{"formula": "KLaS2", "sg": "R-3m, No. 166", "case": "+3% [1-100] uniaxial strain", "xc": "r2SCAN", "remark": "without LO-TO splitting", "highest optical phonon frequency at Γ [cm-1]": 239}
{"formula": "MoCu2Al", "sg": "P2/m, No. 10", "xc": "EAM (force field)", "remark": "without LO-TO splitting", "highest optical phonon frequency at Γ [cm-1]": 286}
{"formula": "LiSrCuF6", "sg": "P312, No. 149", "case": "+0.75% [1-100] uniaxial strain", "xc": "SevenNet-0 (machine-learned potential)", "remark": "without LO-TO splitting", "highest optical phonon frequency at Γ [cm-1]": 437}
{"formula": "RbNa2P", "sg": "Pmmn, No. 59", "xc": "r2SCAN", "remark": "without LO-TO splitting", "highest optical phonon frequency at Γ [cm-1]": 232}
{"formula": "BeO", "sg": "P42/mnm, No. 136", "case": "+2% [110] uniaxial strain", "xc": "PBEsol", "remark": "without LO-TO splitting", "highest optical phonon frequency at Γ [cm-1]": 964, "measured": "unstrained BeO (bromellite, P63mc): highest zone-centre phonon = 1097 cm⁻¹ (Raman)"}
{"formula": "ZrAgNi4", "sg": "F-43m, No. 216", "xc": "MACE-MPA-0 (machine-learned potential)", "remark": "without LO-TO splitting", "highest optical phonon frequency at Γ [cm-1]": 301}
{"formula": "CoFBr", "sg": "P21/m, No. 11", "xc": "rVV10", "remark": "without LO-TO splitting", "highest optical phonon frequency at Γ [cm-1]": 351}
{"formula": "Cs2P2SO5", "sg": "Imm2, No. 44", "case": "+2% equibiaxial strain in (001)", "xc": "r2SCAN", "remark": "without LO-TO splitting", "highest optical phonon frequency at Γ [cm-1]": 1253}
{"formula": "CaYGe2", "sg": "Amm2, No. 38", "xc": "PBEsol", "remark": "without LO-TO splitting", "highest optical phonon frequency at Γ [cm-1]": 226}
{"formula": "ZnIn4P4S", "sg": "R3m", "xc": "r2SCAN", "remark": "without LO-TO splitting", "highest optical phonon frequency at Γ [cm-1]": 359}
{"formula": "Hf2TiSe4Te2", "sg": "P3m1, No. 156", "xc": "rVV10", "remark": "without LO-TO splitting", "highest optical phonon frequency at Γ [cm-1]": 265}
{"formula": "Rb2NaRhF6", "sg": "Fm-3m, No. 225", "xc": "PBEsol", "remark": "without LO-TO splitting", "highest optical phonon frequency at Γ [cm-1]": 543}
{"formula": "MgAg5", "sg": "F-43m, No. 216", "xc": "MACE-MPA-0 (machine-learned potential)", "remark": "without LO-TO splitting", "highest optical phonon frequency at Γ [cm-1]": 243}
{"formula": "hexagonal diamond Si", "sg": "P63/mmc", "xc": "HSE12", "remark": "without LO-TO splitting", "highest optical phonon frequency at Γ [cm-1]": 531, "measured": "highest zone-centre phonon = 516 cm⁻¹ (4-layer polytype, powder, Raman at room temperature)"}
{"formula": "MgCdHg4Te6", "sg": "P3m1, No. 156", "case": "under biaxial strain of +1.5% in the (0001) plane, other dimensions fixed", "xc": "r2SCAN", "remark": "without LO-TO splitting", "highest optical phonon frequency at Γ [cm-1]": 247}
{"formula": "SnSi3Ge6", "sg": "Cm", "case": "+2.25% shear strain between [010] and [100]", "xc": "GFN1-xTB (tight binding)", "remark": "without LO-TO splitting", "highest optical phonon frequency at Γ [cm-1]": 348}